Calculations on CuLiSc2Se4 (I-42m, tetragonal) (+5.4% shear deformation between [100] and [001]) with DFT (PBEsol) yield an energy relative to the unstrained structure of 2.461 meV per atom and a τ of 0.607 GPa.
With r2SCAN meta-GGA, we obtain for In3La2Sn (Cm, monoclinic) a heat of formation of -0.68 eV/atom.
With MACE-MPA-0 (machine-learned potential), we obtain for La2NbAsO8 (I-4m2) (+1% biaxial strain in the (100) plane) a V/N of 16.4 Å^3/atom.
Calculations on CaCo2GeSi (I4mm, tetragonal) with DFT (PBEsol) yield a lowest zone-center optical phonon frequency (negative if imaginary) of 181.6 cm⁻¹, a ρ_ph(300 K) in the ab plane of 15.87 μΩ cm, an e-ph resistivity at 300 K (I ∥ c) of 9.338 μΩ cm, an e-ph coupling constant of 0.173 and an electronic mean free path ℓ at 300 K of 12.99 nm.
Calculations on BaGeIn2Zn (Imm2, orthorhombic) with HSE12s yield a V/N of 26.4 Å^3/atom.
With HSE06 hybrid DFT, we obtain for AgZn2Zr (P4/mmm, tetragonal) a calculated band-gap energy of 0.00 eV.
Calculations on CoIn4 (Pm-3m, cubic) with DFT (PBEsol) yield a Poisson's ratio (Voigt–Reuss–Hill average) of 0.339, a longitudinal sound velocity v_l (polycrystalline) of 3.644 km/s, a shear sound speed (polycrystalline) of 1.798 km/s and a Debye temperature derived from elastic moduli of 209.1 K.
Calculations on Cd3S2Te (Imm2, orthorhombic) with r2SCAN meta-GGA (remark: without LO-TO splitting) yield a maximum zone-center phonon frequency (no LO-TO splitting) of 278 cm⁻¹.
With r2SCAN meta-GGA, we obtain for Ca2ClInO3 (P4/nmm, tetragonal) (remark: without LO-TO splitting) a maximum zone-center phonon frequency (no LO-TO splitting) of 697 cm⁻¹.
With mBEEF, we obtain for AlLaO8Ta2 (Cmmm, orthorhombic) (remark: doubtful: it includes the strain energy of another functional's geometry) a heat of formation of -3.16 eV/atom.
Calculations on Ag2HgSnTe4 (I-42m) with PET-OMat-S (machine-learned potential) yield a shear modulus (VRH average) of 12.23 GPa, a Hill-averaged Young's modulus of 32.92 GPa, an elastic constant C11 of 45.28 GPa, an elastic constant C12 of 31.31 GPa, an elastic constant C13 of 30.91 GPa and an elastic constant C33 of 44.06 GPa.
Calculations on Al5As3Ga2P4 (R3m, rhombohedral) with DFT (PBEsol) yield a V/N of 21.4 Å^3/atom.
Calculations on C5Ta2Ti2W (P3m1, trigonal) with PET-OMat-S (machine-learned potential) (remark: doubtful: the cell is unstable against strain in DFT) yield an elastic constant C44 of 9.98 GPa and a Poisson's ratio (Voigt–Reuss–Hill average) of 0.381.
Calculations on ordered In0.2Ga0.8As (R3m, rhombohedral) with r2SCAN meta-GGA yield an electron band mass of 0.04 mₑ.
With HSE06 hybrid DFT, we obtain for rock salt scandium monosulfide (uniaxially strained by +1.2% along [110]) a calculated band-gap energy of 0.00 eV. Measurements on unstrained ScS (Fm-3m) find a band gap of 0 eV (metallic, no gap).
Calculations on BiCaO3 (R3, rhombohedral) (at p = 15 GPa) with DFT (PBEsol) yield a V/N of 12.9 Å^3/atom.
Calculations on HgS3Te3Zn5 (P3m1, trigonal) with DFT (PBEsol) yield a bulk modulus B of 56 GPa.
Calculations on Nb5W (C2/m, monoclinic) with DFT-LDA yield an average DOS within approximately ±0.2 eV of the Fermi level of 1.159 states/eV per atom.
With MACE-MPA-0 (machine-learned potential), we obtain for AuC2Y (Amm2, orthorhombic) a bulk modulus B of 109 GPa.
With LDA+SOC, we obtain for Li2O4PTl (I-42m, tetragonal) (uniaxially strained by -1% along [100]) (remark: without LO-TO splitting) a maximum zone-center phonon frequency (no LO-TO splitting) of 985 cm⁻¹.
Calculations on Cd2K2S4Sr (C2/m, monoclinic) with DFT (PBEsol) yield a lattice parameter along the a axis of 15.88 Å, a length of lattice vector b of 4.171 Å, a lattice parameter c of 7.729 Å, a mass density of 3.585 g/cc, an average distance from each atom to its closest neighbor of 2.724 Å and a β (conventional cell) of 110.1 degrees.
Calculations on LaNaTe2 (P-3m1, trigonal) with HSE06 hybrid DFT yield a calculated E_g^dir of 2.582 eV.
Calculations on InPd2Ti (Fm-3m, cubic) with DFT-LDA yield a V/N of 15.6 Å^3/atom.
With r²SCAN+D3(BJ)-ATM, we obtain for CsF6LiPd (P312, trigonal) a lowest zone-center optical phonon frequency (negative if imaginary) of 48.95 cm⁻¹, an average ε_∞ of 2.318, a directionally averaged long-wavelength refractive index of 1.523 and a birefringence Δn (n_e − n_o) of -0.021.